Pt (platinum) (Fm-3m), at 5 GPa by PBE => average DOS within approximately ±0.2 eV of the Fermi level 1.720 states/eV per atom, ⟨vF⟩ 4.469 10⁵ m/s, ħω_p (directional average) 9.029 eV, directionally averaged resistivity–mean free path product 3.434 10⁻¹⁶ Ω m²; vs experiment: Pt (Fm-3m) at ambient pressure: plasma energy 5.15 eV (Drude fit by eye to infrared optical constants)
hcp Cd (P63/mmc) by PBEsol+SOC => average DOS within approximately ±0.2 eV of the Fermi level 0.228 states/eV per atom, ⟨vF⟩ 13.27 10⁵ m/s
B1 zirconium nitride, (001) in-plane biaxial strain of +3.6%, no out-of-plane cell relaxation by PBE => average DOS within approximately ±0.2 eV of the Fermi level 0.364 states/eV per atom, ⟨vF⟩ 9.376 10⁵ m/s, ħω_p (directional average) 8.209 eV, in-plane Drude plasma frequency 8.081 eV, Drude plasma frequency for light polarized along c 8.459 eV, directionally averaged resistivity–mean free path product 7.117 10⁻¹⁶ Ω m²; vs experiment: ZrN (Fm-3m): plasma energy 7.66 eV (film, 295 K, Drude-Lorentz fit to published optical spectra), plasma energy 8.07 eV (at room temperature, by spectroscopic ellipsometry, on an epitaxial film)
C1 N1 V2 (P3m1), same cell size and shape as Nb2CN by PBEsol => average DOS within approximately ±0.2 eV of the Fermi level 1.074 states/eV per atom, ⟨vF⟩ 1.884 10⁵ m/s, ħω_p (directional average) 3.242 eV, directionally averaged resistivity–mean free path product 11.34 10⁻¹⁶ Ω m²
ZrC (zirconium carbide) (Fm-3m), same cell size and shape as TaC by PBEsol => average DOS within approximately ±0.2 eV of the Fermi level 0.134 states/eV per atom
fluorite-type CoSi2 (Fm-3m), -0.75% uniaxial strain along [001] by WC => average DOS within approximately ±0.2 eV of the Fermi level 0.335 states/eV per atom, ⟨vF⟩ 7.585 10⁵ m/s
NiAs-type PtSb by optB88-vdW => average DOS within approximately ±0.2 eV of the Fermi level 0.476 states/eV per atom, ⟨vF⟩ 7.923 10⁵ m/s
Ag1 Al1 Ir1 Ti1 (F-43m) by SCAN => average DOS within approximately ±0.2 eV of the Fermi level 0.756 states/eV per atom, ⟨vF⟩ 3.164 10⁵ m/s